When WZ InP (-2.4% [11-20] uniaxial strain) is calculated with HSE06, the volume is 25.4 Å³/atom. When unstrained InP (F-43m) is measured, the volume is 25.41 Å³/atom (diffraction).